Task: estimate the r2SCAN result for ordered In0.2Ga0.8P0.6Sb0.4 [R3m] (+3% equibiaxial strain in (0001)) (remark: without LO-TO splitting).
Answer: top zone-centre optical mode 352 cm-1

Q: What does HSE06 give for MgAl2TiO6 [R3] (-2.4% uniaxial strain along [0001])?
A: The calculated min. direct gap is 5.258 eV, the E(ε) − E(0) is 5.554 meV per atom and the applied uniaxial stress (σ > 0 for tension) is -7.989 GPa.

Q: What does HSE06 give for Ni2Ge [P63/mmc] (-2% equibiaxial strain in (0001))?
A: The calculated Eg is 0.00 eV.

Task: estimate the LAK result for ZrWMoN2 [Cc].
Answer: D(E) averaged from about 0.2 eV below to about 0.2 eV above EF 0.350 states/eV per atom

Task: estimate the PBEsol+U result for MgTa2O6 [C2/m] (remark: doubtful: the cells may differ in a second way, such as a distortion that only some of them made, so their differences needn't come from the stated change).
Answer: atomic volume 12.3 A^3/atom
As measured, MgTa2O6 (P42/mnm) has a volume of 11.38 Å³/atom (diffraction).

Task: estimate the r2SCAN result for Cs2HgI [Cmcm] (lattice parameters set to Cs2HgBr values) (remark: without LO-TO splitting).
Answer: top zone-centre optical mode 84 cm-1

Q: What does PBEsol give for α-Ta2C [P-3m1]?
A: The atomic volume is 13.6 A^3/atom.
In experiments on it, the volume is 13.77 Å³/atom (293 K, diffraction).

Task: estimate the HISS result for Y6NbO12 [R-3].
Answer: atomic volume 13.4 A^3/atom

Task: estimate the PBEsol result for CsInBr2 [R-3m] (+1.5% biaxial strain in the (0001) plane).
Answer: lowest q = 0 optical phonon frequency ν_opt (minus sign if imaginary) 31.11 cm-1, mean electronic dielectric constant ε∞ 3.789, polarization-averaged long-wavelength refractive index 1.946 and birefringence Δn (ne − no) -0.117

Q: What does HSE06 give for CsNaAsH [P3m1]?
A: The calculated Eg is 1.61 eV.

Q: What does r2SCAN give for ordered Mg0.25Hg0.75Se0.25Te0.75 [Cm]?
A: The avg. distance from Hg to its 4 NNs is 2.801 angstrom.

Q: What does r2SCAN give for Ta3NbMo3Pt [Pmmm]?
A: The formation energy per atom is -0.31 eV per atom.

Q: What does r²SCAN+rVV10 give for CdNbPd2 [P4/mmm]?
A: The atomic volume is 16.3 A^3/atom.

Task: estimate the r2SCAN result for BeS [P42/mnm] (+1.5% equibiaxial strain in (001)) (remark: without LO-TO splitting).
Answer: top zone-centre optical mode 609 cm-1

Task: estimate the LDA result for Ag2Al2SSe3 [C2].
Answer: formation energy per atom -0.64 eV per atom

Task: estimate the PBEsol result for NbSi4C5 [I-4m2].
Answer: formation energy per atom -0.05 eV per atom

Q: What does PET-OMAD-S (machine-learned potential) give for CsRbSn2O3 [R-3m] (-1.6% biaxial strain in the (10-10) plane)?
A: The atomic volume is 23.7 A^3/atom.

Task: estimate the r2SCAN result for CuSn2 [Fm-3m].
Answer: atomic volume 22.1 A^3/atom

Q: What does r²SCAN+rVV10 give for MnNiPdO6 [P312]?
A: The D_calc is 5.575 g/cm3, the mean nearest-neighbour (NN) spacing is 1.893 angstrom, the lattice parameter a is 4.999 angstrom, the unit-cell parameter c is 4.350 angstrom, the avg. distance from Pd to its 6 NNs is 1.988 angstrom and the avg. distance from Ni to its 6 NNs is 1.877 angstrom.

Task: estimate the PBEsol result for Ba4Cu2Sb3P [Cm].
Answer: atomic volume 31.6 A^3/atom

Task: estimate the GW (G₀W₀@r²SCAN) result for Cs2LiBiBr6 [Fm-3m].
Answer: calculated min. direct gap 5.152 eV

Task: estimate the PET-OMat-S (machine-learned potential) result for Ru4ZrGe3 [Im-3m].
Answer: G_Hill 75.86 GPa, polycrystalline Young's modulus (Hill) 201.8 GPa, ω_max(Γ) of the simulation cell 258.8 cm-1, formation energy referenced to the Pm-3m phases of RuGe and RuZr -38.07 meV per atom, ν (Hill average) 0.330 and polycrystalline longitudinal sound velocity 5.465 km s⁻¹

Task: estimate the HISS result for ZrCo3B [Pm-3m].
Answer: lowest q = 0 optical phonon frequency ν_opt (minus sign if imaginary) 164.4 cm-1

Task: estimate the HSE06 result for CsMgZn3P3 [Pmm2].
Answer: me* 0.26 m_e